Simulation summary

W2SSe3, two-dimensional structure, uniaxially strained in-plane by -0.8%, normal to a shortest lattice vector | PET-MAD-S 1.6+D3(BJ) (machine-learned potential) | E(ε) − E(0): 0.718 meV atom⁻¹ | 2D uniaxial stress σ (positive in tension): -0.940 N/m
MoTiC (space group No. 156), (10-10) in-plane biaxial strain of +2.4%, no out-of-plane cell relaxation | DFT (PBE) | calculated energy gap: 0.00 eV
WVNbS8 (space group No. 8), under 1 GPa | rev-vdW-DF2 | DOS within ~0.4 eV of E_F: 0.308 states/eV per atom
orthorhombic zinc monoantimonide (space group No. 61), under 8 GPa | DFT (LDA) | mean atomic volume: 20.9 Å^3/atom; vs experiment: ZnSb (Pbca) at ambient pressure: volume = 24.41 Å³/atom (diffraction)
MoNbCN (space group No. 156) | SevenNet-l3i5 (machine-learned potential) (remark: without LO-TO splitting) | highest phonon wavenumber at q = 0 (without LO–TO splitting): 525 1/cm
CoY2AsO7 (space group No. 74) | DFT (r2SCAN) | net magnetic moment μ: 0.00 μB per atom
ZnMgO2 (space group No. 166) | LAK | calculated lowest direct bandgap: 3.974 eV; vs experiment: ZnMgO2 (alloy, P63mc): band gap = 4.5 eV (film)
MgSrO2 (space group No. 166), under 4 GPa | DFT (PBE) | B_0: 121 GPa